DFT results

Ga1 Ti2 Zn1 [#123], +3.6% (001) biaxial strain
functional: AM05
cell volume per atom: 15.3 Å³ per atom

HfTa2Rh3Zn6 [Cmm2]
functional: DFT (PBEsol)
cell volume per atom: 14.8 Å³ per atom

B1 Ga1 Zr2 [#166], -0.5% (11-20) biaxial strain
functional: HSE06 hybrid DFT
cell volume per atom: 17.6 Å³ per atom

Ir1 Nd1 Sb1 [#109]
functional: DFT (PBEsol)
cell volume per atom: 23.4 Å³ per atom

V4AuAlB2 [P-6m2]
functional: OFR2
cell volume per atom: 12.5 Å³ per atom

SrSiO3 [Pm-3m], -0.5% biaxial strain in the (001) plane
functional: r2SCAN meta-GGA
cell volume per atom: 9.8 Å³ per atom
measured: unstrained SrSiO3 (C2/c): volume = 14.92 Å³/atom (293 K, diffraction)

Pd1 Sc2 Zr1 [#123], +0.5% (001) biaxial strain
functional: DFT (PBEsol)
cell volume per atom: 20.0 Å³ per atom

Cs4 Hf1 O4 [#12]
functional: DFT (PBEsol)
cell volume per atom: 25.0 Å³ per atom

As2 Bi1 Y3 [#164], 17% unlike-species pairs, P-3m1 ordering
functional: DFT (PBEsol)
cell volume per atom: 25.8 Å³ per atom

Ge1 Si1 Ti2 [#47]
functional: vdW-DF-cx
cell volume per atom: 15.0 Å³ per atom

Ge4 Hf1 Ni4 Zr2 [#71], uniaxial strain ∥ [100]: -0.5%
functional: DFT (PBEsol)
cell volume per atom: 14.6 Å³ per atom

TaRh6Ga [P4/mmm]
functional: PET-OMat-S (machine-learned potential)
cell volume per atom: 14.5 Å³ per atom